{"compound": "LaCr2Si2C", "space_group": "P4/mmm, tetragonal", "system": "+1% strain along [001], no Poisson relaxation", "method": "SevenNet-0 (machine-learned potential)", "energy relative to the unstrained structure [meV per atom]": 0.897, "uniaxial stress (+ tensile, − compressive) [GPa]": 1.945}
{"compound": "Co4Si3Ge5", "space_group": "P-43m, cubic", "method": "DFT-LDA", "N(E) within ~0.4 eV of E_F [states/eV per atom]": 0.440, "highest Γ-point phonon frequency of the simulation cell [cm-1]": 318.8, "CoSi2–CoGe2 mixing energy (Fm-3m endmembers as reference) [meV per atom]": 36.77}
{"compound": "CdZn2STe2", "space_group": "I-4m2", "method": "r2SCAN meta-GGA", "theoretical energy band gap [eV]": 1.29}
{"compound": "CaTaIr2Al", "space_group": "I-4m2, tetragonal", "system": "at the lattice parameters of CaZrIr2Al", "method": "DFT-LDA", "N(E) within ~0.2 eV of E_F [states/eV per atom]": 0.658}
{"compound": "diphosphorus trisulfide", "space_group": "P21/c, monoclinic", "method": "r2SCAN+D3(BJ)", "E_form [eV/atom]": -0.25, "lab value": "P2S3 (phase not stated): formation enthalpy -19.2 kcal/mol (relative to white phosphorus)"}
{"compound": "MgTiAuZn", "space_group": "F-43m, cubic", "method": "DFT-LDA", "bulk modulus K [GPa]": 130}
{"compound": "Ta2AuAl", "space_group": "P4/mmm", "method": "rVV10", "N(E) within ~0.2 eV of E_F [states/eV per atom]": 0.542, "average Fermi velocity [10⁵ m/s]": 4.074}
{"compound": "Cu2PS4", "space_group": "I-42m, tetragonal", "method": "SevenNet-l3i5 (machine-learned potential)", "remark": "without LO-TO splitting", "highest phonon wavenumber at q = 0 (without LO–TO splitting) [cm-1]": 470}
{"compound": "AgCuAl2S4", "space_group": "I-4, tetragonal", "method": "r2SCAN meta-GGA", "theoretical energy band gap [eV]": 2.18}
{"compound": "MgSi", "space_group": "Pnma, orthorhombic", "method": "DFT (PBEsol)", "N(E) within ~0.4 eV of E_F [states/eV per atom]": 0.300}
{"compound": "Nb6MoZn", "space_group": "I4/mmm, tetragonal", "method": "DFT (PBEsol)", "elastic stiffness constant C33 [GPa]": 263.6, "elastic stiffness constant C44 [GPa]": 38.58, "ν_VRH": 0.389, "speed of sound (longitudinal, polycrystalline) [km/s]": 5.256, "isotropic aggregate V_S [km/s]": 2.237, "Debye characteristic temperature from elastic data [K]": 293.7}
{"compound": "Y2ZnNiB2N2", "space_group": "P-4m2, tetragonal", "method": "r2SCAN meta-GGA", "phonon resistivity ρ_ph perpendicular to c at T = 300 K [micro-ohm cm]": 17.42, "phonon-limited electrical resistivity ρ_c at 300 K [micro-ohm cm]": 38.03, "electron-phonon coupling constant λ": 0.474, "electronic mean free path at T = 300 K [nm]": 6.191}
{"compound": "InGaMo2O8", "space_group": "P-3m1, trigonal", "method": "DFT (PBEsol)", "atomic volume [Å³/atom]": 16.5}
{"compound": "Zr2PdIrCu2In2", "space_group": "P-4m2", "method": "HSE06 hybrid DFT", "theoretical energy band gap [eV]": 0.00}
{"compound": "Ca3BSbO3", "space_group": "P63/mmc, hexagonal", "method": "r2SCAN meta-GGA", "remark": "doubtful: two programs disagree under PBEsol", "wavenumber of the lowest-lying optical phonon at the Brillouin zone centre (negative if imaginary) [cm-1]": 74.78}
{"compound": "Ba4SeTe3", "space_group": "Pmmm, orthorhombic", "system": "(001) plane strained biaxially by -0.8%", "method": "DFT (PBEsol)", "atomic volume [Å³/atom]": 39.8}
{"compound": "InGeCrF6", "space_group": "P3, trigonal", "system": "ε_[11-20] = -0.75%, uniaxial", "method": "r2SCAN+rVV10", "remark": "without LO-TO splitting", "highest phonon wavenumber at q = 0 (without LO–TO splitting) [cm-1]": 577}
{"compound": "B8 magnesium telluride", "method": "DFT-LDA", "theoretical energy band gap [eV]": 0.76, "lab value": "MgTe (phase not stated): band gap 3.6 eV"}
{"compound": "NaLiCuPS4", "space_group": "I-4, tetragonal", "method": "r2SCAN meta-GGA", "remark": "doubtful: the cell and its end members may not have kept one structure", "Na2CuPS4–Li2CuPS4 mixing energy (I-4 endmembers as reference) [meV per atom]": -13.81}
{"compound": "BiInSb2S6", "space_group": "Cm, monoclinic", "method": "HSE06+D3(BJ)", "remark": "without LO-TO splitting", "highest phonon wavenumber at q = 0 (without LO–TO splitting) [cm-1]": 314}
{"compound": "ditantalum silicide", "space_group": "I4/mcm, tetragonal", "method": "HSE06 hybrid DFT", "wavenumber of the lowest-lying optical phonon at the Brillouin zone centre (negative if imaginary) [cm-1]": 103.8}
{"compound": "gallium(III) telluride", "space_group": "I41md, tetragonal", "system": "(001) plane strained biaxially by +1.5%", "method": "r2SCAN meta-GGA", "remark": "without LO-TO splitting", "highest phonon wavenumber at q = 0 (without LO–TO splitting) [cm-1]": 249}
{"compound": "Ni3In", "space_group": "I4/mmm, tetragonal", "method": "WC", "theoretical energy band gap [eV]": 0.00, "lab value": "Ni3In (P63/mmc): band gap 0 eV (a metal, no gap)"}
{"compound": "La4SnPb3O4", "space_group": "I4mm, tetragonal", "method": "BEEF-vdW", "remark": "doubtful", "N(E) within ~0.4 eV of E_F [states/eV per atom]": 0.317}